First-principles data

Within PET-MAD-S 1.6 (machine-learned potential), SnSi3C4 (space group R3m) is found to have a mean atomic volume of 11.8 Å3/atom. NiCe2Si3 (space group P-6m2) was studied in GGA-PBEsol, where its mean atomic volume equals 18.5 Å3/atom. Within PET-OMat-S+D3(BJ) (machine-learned potential), MnTi2Ca2O8 (space group C2/m) is found to have a mean atomic volume of 12.1 Å3/atom. In experiments on GaCuSe2 (I-42d), the volume is 21.76 Å³/atom (293 K, diffraction). chalcopyrite GaCuSe2 was studied in PET-OMAD-S (machine-learned potential), where its mean atomic volume equals 21.5 Å3/atom. HgCd2Mg2Te5 (space group C2) was studied in PET-OMat-S+D3(BJ) (machine-learned potential), where its mean atomic volume equals 34.0 Å3/atom. SnPbGeTe4 (space group R3m) was studied in rev-vdW-DF2, where its mean atomic volume equals 31.2 Å3/atom. Within PET-MAD-S 1.6 (machine-learned potential), Al3AgTaTi (space group Amm2) is found to have a mean atomic volume of 16.2 Å3/atom. Within r²SCAN, ZnSiPAs (space group Cc) is found to have a mean atomic volume of 20.1 Å3/atom. Within GGA-PBEsol, In3Cd3Zn2 (space group P1) is found to have a mean atomic volume of 21.3 Å3/atom. Experiment gives Au (Fm-3m) a volume of 16.96 Å³/atom (diffraction). Au (space group Fm-3m) was studied in GGA-PBE, where its mean atomic volume equals 18.0 Å3/atom. Zn4S3Se (space group Cm) was studied in MACE-MPA-0 (machine-learned potential), where its mean atomic volume equals 21.1 Å3/atom. Within SevenNet-l3i5 (machine-learned potential), Bi8O8TeSe3 (space group C2/m) is found to have a mean atomic volume of 19.5 Å3/atom. Within GGA-PBEsol, Zr2CSe (space group R-3m) is found to have a mean atomic volume of 16.2 Å3/atom. Within DFT-LDA, Si3Ge5 (space group P-43m) is found to have a mean atomic volume of 20.9 Å3/atom. Within SevenNet-l3i5 (machine-learned potential), Al2InScO6 (space group R3) is found to have a mean atomic volume of 10.6 Å3/atom. ZnCd3Te4 (space group P-43m) was studied in Stillinger-Weber (force field), where its mean atomic volume equals 32.5 Å3/atom. Hg2MgTe3 (space group I-4m2) was studied in MACE-MPA-0 (machine-learned potential), where its mean atomic volume equals 36.3 Å3/atom. W2TaTi (space group Cmm2) was studied in PET-OMAD-S (machine-learned potential), where its mean atomic volume equals 16.2 Å3/atom. As measured, BiPO4 (P21/m) has a volume of 13.44 Å³/atom (diffraction). BiPO4 (space group Cmcm) was studied in r²SCAN, where its mean atomic volume equals 13.4 Å3/atom. Within GGA-PBE, Ga2AlN2Sb (space group Cm) is found to have a mean atomic volume of 18.1 Å3/atom. PbSn2Cd3Au9 (space group R3) was studied in GGA-PBEsol, where its mean atomic volume equals 20.9 Å3/atom. Within GGA-PBEsol, SnGe2Si5 (space group Cm) is found to have a mean atomic volume of 22.2 Å3/atom. As measured, SnBaO3 (Pm-3m) has a volume of 13.87 Å³/atom (diffraction). Within WC, cubic SnBaO3 (space group Pm-3m) is found to have a mean atomic volume of 14.0 Å3/atom. RhPt3 (space group Pm-3m) was studied in GGA-PBEsol, where its mean atomic volume equals 14.6 Å3/atom.